Simulation summary

## monoclinic FeRbSe2 (C2/c, monoclinic)
r2SCAN+rVV10 results
modulus of elasticity in shear: 9 GPa
elastic modulus: 24 GPa

## calcite-type FeBO3 (R-3c, rhombohedral)
r2SCAN+rVV10 results
total magnetic moment per atom: 0.00 μB per atom

## MnLu2Se4 spinel
r2SCAN+rVV10 results
average volume per atom: 26.1 Å^3/atom

## rhombohedral Au7Ag2Na3 (R-3m, rhombohedral)
DFT-r2SCAN results
mass density: 11.32 g/cm^3
energy above the convex hull of competing phases: 31 meV per atom
cohesive energy: 3.02 eV per atom
D(E_F): 0.22 per eV per atom

## vaterite LuBO3 (C2/c, monoclinic)
PBE0 results
total magnetic moment per atom: 0.00 μB per atom

## rhombohedral PI3 (R3m, rhombohedral)
HSE06+D3 results
average volume per atom: 37.4 Å^3/atom

## hexagonal LiNaTe (P6_3/mmc, hexagonal)
DFT-r2SCAN results
E_f: -1.13 eV per atom

## tetragonal NaSbO2 (I-4, tetragonal)
DFT-PBE results
computed band gap: 3.19 eV

## orthorhombic CoMnB2 (Pmc2_1, orthorhombic)
DFT-r2SCAN results
E_f: -0.31 eV per atom

## CsMnFeTe3 (Pmm2)
DFT-r2SCAN results
mass density: 5.00 g/cm^3
energy above the convex hull of competing phases: 127 meV per atom
cohesive energy: 3.12 eV per atom
D(E_F): 0.20 per eV per atom

## cubic BiSc3N (Pm-3m, cubic)
DFT-PBE results
mass density: 6.49 g/cm^3
energy above the convex hull of competing phases: 103 meV per atom
cohesive energy: 5.03 eV per atom
D(E_F): 0.85 per eV per atom

## orthorhombic AgKF3 (Pnma, orthorhombic)
DFT-r2SCAN results
average volume per atom: 16.1 Å^3/atom
measured: volume 16.09 Å³/atom (293 K, diffraction)

## Sr2MnReO6 (I4/mmm)
DFT-r2SCAN results
max. atomic moment: 3.17 μ_B
volume magnetization μ_0M: 0.21 T
unsigned degree of spin polarisation at E_F: 77 %
energy advantage of parallel spin alignment over the best alternative arrangement: 54 meV per magnetic atom
measured: Sr2MnReO6 (double perovskite, P21/c): saturation moment per atom 0.28 μB (4.2 K, at 5 T)

## rhombohedral RbF3 (R-3m, rhombohedral)
DFT-HSE06 results
computed direct band gap: 4.27 eV

## ThUC4 (P4/mmm)
DFT-r2SCAN results
E_f: -0.25 eV per atom

## cubic Os2MoTi (Fm-3m, cubic)
DFT-r2SCAN results
computed band gap: 0.00 eV

## cubic Au2Ba (Fd-3m, cubic)
DFT-PBE results
mass density: 11.44 g/cm^3
energy above the convex hull of competing phases: 216 meV per atom
cohesive energy: 3.20 eV per atom
D(E_F): 0.48 per eV per atom

## orthorhombic MgY2GeO6 (Pmc2_1, orthorhombic)
DFT-r2SCAN results
E_f: -3.09 eV per atom

## rhombohedral AlBi3TeCl4 (R-3m, rhombohedral)
r2SCAN+rVV10 results
total magnetic moment per atom: 0.00 μB per atom

## LuIrPtIn (F-43m)
DFT-r2SCAN results
E_f: -0.79 eV per atom

## hexagonal La5CAs3 (P6_3/mcm, hexagonal), ISPIN = 1
DFT-r2SCAN results
mass density: 6.53 g/cm^3
cohesive energy: 5.21 eV per atom
D(E_F): 0.632 per eV per atom

## monoclinic Hf2NiTe4 (Cm, monoclinic)
r2SCAN+rVV10 results
computed band gap: 0.00 eV

## orthorhombic Th2ScPS4 (Pbam, orthorhombic)
DFT-r2SCAN results
bulk modulus K: 81 GPa

## cubic UCrBa2O6 (Fm-3m, cubic)
r2SCAN+U results
mass density: 7.62 g/cm^3
energy above the convex hull of competing phases: -62 meV per atom